Simulation summary

1. AlScSi2O7 in C2, No. 5: MACE-MPA-0 (machine-learned potential) K0 167 GPa
2. KVOTe in Pmm2: SevenNet-0 (machine-learned potential) (remark: doubtful: it relaxed to a cell whose proportions differ from the given one's by over 8%) K0 28 GPa
3. Mg3Zn5Se2Te6 in R3m, No. 160: PET-OMat-S (machine-learned potential) K0 40 GPa
4. ordered Ge1.5Si1.5N4 in R3, No. 146: PET-OMAD-S (machine-learned potential) K0 223 GPa
5. wurtzite HgS in P63mc: DFT-PBEsol K0 60 GPa; vs measured: HgS (cinnabar): bulk modulus = 19.4 GPa (isothermal, powder XRD)
6. AlBNSb in P-6m2, No. 187: PBE+D3(BJ) K0 73 GPa
7. Zn5HgSe2Te4 in P3m1, No. 156: Stillinger-Weber (force field) K0 62 GPa
8. Cs2Pb2Cl3Br3 in Pmmm, No. 47: PET-MAD-S 1.6 (machine-learned potential) K0 22 GPa
9. Mg2CdZnO4 in P4mm, No. 99: SevenNet-l3i5 (machine-learned potential) K0 129 GPa
10. Hf5CN4 in R-3m: PET-MAD-S 1.6 (machine-learned potential) K0 224 GPa
11. Zr3Sc in Pm-3m, No. 221: DFT-PBE K0 81 GPa
12. GaNi2Al in Fm-3m: DFT-PBEsol K0 176 GPa
13. SnCuPF in P4/mmm, No. 123: DFT-PBEsol K0 81 GPa
14. PbGeSSe in P4/mmm, No. 123: SevenNet-l3i5 (machine-learned potential) K0 56 GPa
15. FeCoPd in P3m1, No. 156: MACE-MPA-0 (machine-learned potential) K0 155 GPa
16. epsilon-TiH2 in I4/mmm: SevenNet-l3i5 (machine-learned potential) K0 160 GPa; vs measured: bulk modulus = 146 GPa (powder, synchrotron X-ray diffraction in a diamond anvil cell to 34 GPa)
17. Hg6ZnSeTe6 in R3m: Stillinger-Weber (force field) K0 46 GPa
18. HfZr2TiN4 in P4mm, No. 99: MACE-MPA-0 (machine-learned potential) K0 263 GPa
19. MgScAgTl in F-43m, No. 216: DFT-PBE K0 64 GPa
20. Ga4Al3N3As4 in R3m, No. 160: PET-MAD-S 1.6 (machine-learned potential) K0 94 GPa
21. ordered AlAs0.25Sb0.75 in P3m1, No. 156: PET-MAD-S 1.6 (machine-learned potential) K0 55 GPa
22. rutile NiF2 in P42/mnm, No. 136: DFT-PBEsol K0 127 GPa; vs measured: bulk modulus = 120.7 GPa (adiabatic)
23. CaBr2 in Pnnm, on the lattice of CaCl2: DFT-PBEsol K0 47 GPa
24. GaSBr in Pmmn, No. 59: revPBE+D3 K0 30 GPa